compound  symmetry  case  method  calculated bandgap energy [eV]  measured
Mg4TeSe3  R3m  (11-20) surface, 4.3 Å film  DFT-HSE06  3.74  -
2H-WS2  P6_3/mmc  -  HSE06@PBE  1.47  band gap 1.35 eV (2H, bulk)
PtSTe  -  sheet  HSE06@PBE  1.43  -
SiTe2 (110)  I-42d  20.0 Å thick  DFT-PBE  0.90  -
perovskite NaSbO3 (100)  -  11.0 Å thick  DFT (LDA)  0.81  bulk NaSbO3 (ilmenite, R-3): band gap 3.6 eV
ordered Mg0.8Zn0.2O (010)  Immm  8.4 Å thick  DFT (LDA)  3.04  -
Ti3GeS4Se4  -  sheet  DFT-PBEsol  0.00  -
TiTaNbC3 (titanium tantalum niobium carbide)  Imm2  (010) face, 6.7 Å thick  DFT-PBE  0.00  -
Li2AgBr3 (lithium silver bromide)  C2/m  (010) face, 12.0 Å thick  PBE+D3  2.43  -
GeSi2N4  I-42d  -  DFT-HSE06  4.75  -
In2NP  P3m1  (11-20) surface, 3.8 Å film  PBE+D3(BJ)  1.61  -
ordered Hf0.75Zr0.25Se2  C2/m  -  PBE0@PBE  1.86  -
ordered Sc0.8Al0.2N (100)  C2/m  13.5 Å thick  DFT-r2SCAN  0.00  -
phenacite-type Ge3N4  -  -  DFT-HSE06  3.72  -
SbGaSe2Te  R3m  sheet, 2 monolayers  DFT-r2SCAN  0.00  -
MoO3-II  P21/m  sheet, 1 layer  HSE06@PBE  3.23  bulk MoO3 (orthorhombic layered, Pnma): band gap 3.0 eV
ordered NaBr0.5Cl0.5  P4/mmm  -  GW (G₀W₀@PBEsol)  7.10  -
La4Sc3InO12 (lanthanum scandium indium oxide)  P-1  -  DFT-PBEsol  4.05  -
NbRu2Al  Fm-3m  -  r²SCAN+rVV10  0.00  -
InTe (indium telluride)  Fm-3m  -  DFT-r2SCAN  0.00  InTe (tetragonal TlSe-type, I4/mcm): band gap 0.4 eV (77 K, scanning tunnelling spectroscopy)
Ba2Mg4PbSb3 (barium magnesium lead antimonide)  P-4m2  -  vdW-DF-C09  0.00  -
4H-SiC (10-10)  P6_3mc  H-capped slab of thickness 5.3 Å  PBE0@PBE  4.89  bulk SiC (4H, P63mc): band gap 3.26 eV (indirect)
tetragonal chalcocite (Cu2S)  -  (001) face, 13.0 Å thick  PBEsol+D3(BJ)  0.88  Cu2S (P21/c): band gap 1.2 eV (p-type)
MgO (magnesium oxide)  -  (110) film, roughly 8 Å in thickness, outermost Mg sites occupied by Cd  HSE06@PBE  2.36  -